{"compound": "Zr2TiNi", "space_group": "P4mm, No. 99", "system": "(1 1 0) surface plane, d_slab = 6.5 Å", "method": "DFT-LDA", "electronic DOS in a window of about ±0.2 eV centered on the Fermi energy [states/eV per atom]": 1.533}
{"compound": "MnPd6Ni", "space_group": "P4/mmm, No. 123", "system": "silver replacing palladium (next to 2 Mn, 2 Ni and 8 Pd), 1 in every 24 substituted", "method": "GGA-PBEsol", "electronic DOS in a window of about ±0.4 eV centered on the Fermi energy [states/eV per atom]": 1.303, "spin polarization near the Fermi level [%]": -18.81, "M_tot per cell [μB]": 23.57, "maximum local spin moment [μB]": 3.914}
{"compound": "Cs3TaO4", "space_group": "I-42m, No. 121", "system": "(1 0 0) surface plane, d_slab = 6.1 Å", "method": "HSE12s", "theoretical minimum direct band gap [eV]": 4.106}
{"compound": "InSeO3F", "space_group": "P2_1/m, No. 11", "system": "arsenic replacing oxygen (2-fold site), 1 in every 12 substituted", "method": "GGA-PBEsol", "M_tot per cell [μB]": 1, "maximum local spin moment [μB]": 0.414}
{"compound": "ZrIr2Si", "space_group": "Cmcm, No. 63", "method": "PET-MAD-S 1.6 (machine-learned potential)", "B0 [GPa]": 217}
{"compound": "NbRh2Zn", "space_group": "I4/mmm, No. 139", "method": "PET-MAD-S 1.6 (machine-learned potential)", "remark": "doubtful: it relaxed to a cell whose proportions differ from the given one's by over 8%", "stiffness matrix element C44 [GPa]": 124.5, "νH": 0.300, "longitudinal wave speed cL in a polycrystal [km/s]": 5.841, "vt (polycrystal) [km/s]": 3.124, "θD from elastic constants [K]": 424.1}
{"compound": "Ca3MnGa3Ge2", "space_group": "P-62m, No. 189", "system": "(10-10) surface plane, d_slab = 18.1 Å", "method": "HISS", "vacuum work function [eV]": 2.95}
{"compound": "Mg2SnSiP4", "space_group": "I-4, No. 82", "system": "(1 0 0) surface plane, d_slab = 11.6 Å", "method": "N12-SX", "electron affinity χ [eV]": 3.53}
{"compound": "V2TaNbO8", "space_group": "Cmm2, No. 35", "system": "neutral vanadium vacancy (site 2 of 2), periodic cell with 24 atoms", "method": "GGA-PBEsol", "electronic DOS in a window of about ±0.4 eV centered on the Fermi energy [states/eV per atom]": 0.273, "spin polarization near the Fermi level [%]": 78.94, "M_tot per cell [μB]": 2.998, "maximum local spin moment [μB]": 1.206}
{"compound": "LuFeNO", "space_group": "P4/mmm, No. 123", "method": "PET-OMat-S (machine-learned potential)", "stiffness matrix element C44 [GPa]": 79.70, "νH": 0.248, "longitudinal wave speed cL in a polycrystal [km/s]": 5.653, "vt (polycrystal) [km/s]": 3.271, "θD from elastic constants [K]": 469.1}
{"compound": "In6Ga2PtO8", "space_group": "Fm-3m, No. 225", "method": "HSE", "lattice parameter along the a axis [angstrom]": 10.02, "D_calc [g/cm³]": 7.603, "⟨dNN⟩ [angstrom]": 2.058, "average distance from Ga to its 4 nearest neighbors [angstrom]": 1.889, "experiment": "a = 10.013 Å (powder, diffraction)"}
{"compound": "Zr5Pb3As", "space_group": "P63/mcm", "system": "Sn substituting for As, 1 in 4", "method": "r²SCAN", "lattice parameter along the a axis [angstrom]": 8.805, "c [angstrom]": 6.017, "average of the 8 shortest interatomic distances from the doping site [angstrom]": 2.865, "ΔV/V (per-atom volumes) [%]": 0.807}
{"compound": "Pt9CuZn2", "space_group": "P4/mmm, No. 123", "system": "lithium replacing zinc, 1 in every 8 substituted", "method": "GGA-PBEsol", "energy of substitution [eV]": -0.28}
{"compound": "CoGaGe", "space_group": "P4/nmm, No. 129", "system": "(1 0 0) surface plane, d_slab = 5.9 Å", "method": "DFT-LDA", "electronic DOS in a window of about ±0.2 eV centered on the Fermi energy [states/eV per atom]": 0.882, "maximum local spin moment [μB]": 0.004}
{"compound": "SrAl2Se4", "space_group": "Cccm", "system": "In substituting for Al, 1 in 16", "method": "r²SCAN", "lattice parameter along the a axis [angstrom]": 6.261, "length of lattice vector b [angstrom]": 11.03, "c [angstrom]": 11.07, "average of the 4 shortest interatomic distances from the doping site [angstrom]": 2.582, "ΔV/V (per-atom volumes) [%]": 0.666}
{"compound": "Sc4Ru3Ga", "space_group": "R-3m, No. 166", "system": "neutral ruthenium vacancy (8-fold site), periodic cell with 32 atoms", "method": "r²SCAN", "electronic DOS in a window of about ±0.4 eV centered on the Fermi energy [states/eV per atom]": 0.508}